| Compound | Space group | Case | experimental value | Theory | Remark | Result |
|---|---|---|---|---|---|---|
| KTlTeSe4 | #8 | neutral Te monovacancy (VTe), 28-atom supercell, referenced to the pure elements | - | revTPSS | doubtful: it includes the strain energy of another functional's geometry | E_f 1.4 eV |
| V4Ru4Ni5 | I4/m | (100) surface, 13.8 Å film | - | r2SCAN+rVV10 | - | surface energy per unit area 3.4 J/m2 |
| YGe2NbO8 | #119 | Sb-for-Ge substitution (SbGe) (site 1 of 2), 1/6 substitution | - | WC | doubtful: it includes the strain energy of another functional's geometry | energy of substitution 3.1 eV |
| A15 Cr3Rh | - | - | - | r2SCAN-L | - | density of electronic states g(E) within roughly 0.4 eV on either side of the Fermi level 1.473 states/eV per atom |
| Ta-Co-Ni-Al compound Ta2Co5NiAl4 | #139 | - | - | DFT (PBEsol) | - | isotropic aggregate VP 6.106 km/s; transverse sound velocity vt of the polycrystalline aggregate 3.384 km/s; Debye temperature from elastic wave velocities 488.7 K |
| Ca-Rh-Sn compound CaRhSn2 | #63 | - | - | HSE06 hybrid DFT | - | computed band gap Eg 0.0 eV |
| Cd3Zn3S2Te3Se | #6 | - | - | DFT (PBEsol) | - | computed band gap Eg 0.5 eV |
| silver fluoride (AgF2) | #140 | - | AgF2 (alpha-AgF2, Pbca): band gap 2.2 eV (ceramic, spectroscopic ellipsometry) | HISS+SOC | - | computed min. direct gap 1.276 eV |
| BaRa2Al3Si3H3 | #146 | - | - | SCAN0 | - | median optical transition energy 4.290 eV |
| chromium silver zinc selenide (Cr4AgZnSe8) | #119 | - | - | HSE06 hybrid DFT | - | density of electronic states g(E) within roughly 0.4 eV on either side of the Fermi level 0.236 states/eV per atom; spin polarisation in the vicinity of the Fermi level 38.89 %; largest local spin magnetic moment μ_spin 3.140 μ_B |
| Au6AgSn | P-6m2 | neutral H interstitial, 24-atom cell | - | DFT (PBEsol) | - | density of electronic states g(E) within roughly 0.4 eV on either side of the Fermi level 0.288 states/eV per atom |
| VB3 | C2/m | (001) surface, 16.5 Å film | - | HSE06 hybrid DFT | doubtful: it includes the strain energy of another functional's geometry | surface energy per unit area 4.0 J/m2 |
| magnesium sulfide (MgS) | #186 | (10-10)-oriented surface, film 10.4 angstroms in thickness | - | r2SCAN meta-GGA | - | surface energy per unit area 1.0 J/m2 |
| Nb-Mo-Rh compound Nb6Mo5Rh | #12 | neutral antisite Rh on the Mo sublattice (RhMo) (site 2 of 3), 24-atom supercell, referenced to the pure elements | - | HSE06 hybrid DFT | doubtful: it includes the strain energy of another functional's geometry | E_f -0.9 eV |
| Zr-Ni-Sn compound Zr2Ni3Sn2 | #160 | (11-20)-oriented surface, film 4.3 angstroms in thickness | - | r2SCAN meta-GGA | - | surface energy per unit area 1.7 J/m2 |
| Mn-Fe-Pt-Ni compound MnFe2Pt2Ni5 | #12 | neutral antisite Pt on the Ni sublattice (PtNi) (next to 4 Fe, 3 Mn, 4 Ni and 1 Pt), 30 atoms per supercell | - | r2SCAN meta-GGA | - | average outward breathing displacement of the defect's nearest neighbours 0.046 angstrom; maximum host-atom displacement Δr_max 0.082 angstrom |
| Ba-Sr-Ag-Zn compound BaSrAg2Zn2 | #164 | neutral Zn monovacancy (VZn), 24 atoms per supercell | - | TM | - | density of electronic states g(E) within roughly 0.4 eV on either side of the Fermi level 0.669 states/eV per atom |
| Ga3AlN3As | #6 | neutral As interstitial (As_{i}), 32 atoms per supercell | - | HSE06 hybrid DFT | - | density of electronic states g(E) within roughly 0.4 eV on either side of the Fermi level 0.091 states/eV per atom |
| hafnium titanium tin sulfide (HfTiSnS6) | #156 | Zr-for-Hf substitution (ZrHf), 1/4 substitution | - | HSE12s | doubtful: the cells may differ in a second way, such as a distortion that only some of them made, so their differences needn't come from the stated change | computed largest eigenvalue gap in the neighborhood of the Fermi level 1.385 eV; computed gap between the highest occupied and lowest unoccupied levels 1.385 eV |
| Y2SSe2 | Immm | (010) surface, 11.2 Å film | - | WC | - | VBM depth below vacuum 5.5 eV |
| La-Sc-Cu compound LaScCu4 | #65 | Fe-for-Cu substitution (FeCu), 1/16 substitution | - | N12 | - | density of electronic states g(E) within roughly 0.4 eV on either side of the Fermi level 0.849 states/eV per atom; spin polarisation in the vicinity of the Fermi level -11.80 %; total spin moment per cell 1.367 μ_B; largest local spin magnetic moment μ_spin 1.820 μ_B |
| magnesium chromium fluoride (MgCrF6) | #149 | neutral F interstitial (F_{i}), 24 atoms per supercell | - | HSE12s | doubtful | computed largest eigenvalue gap in the neighborhood of the Fermi level 4.035 eV |
| titanium iron rhodium boride (Ti2FeRh5B2) | #127 | neutral Ti monovacancy (VTi), 40 atoms per supercell | - | r2SCAN+rVV10 | doubtful | spin polarisation in the vicinity of the Fermi level -6.14 %; total spin moment per cell 20.6 μ_B |
| rubidium gold sulfide (RbAuS2) | #63 | (1 0 0)-oriented surface, film 11.4 angstroms in thickness | - | HSE06 hybrid DFT | - | electron affinity 3.3 eV |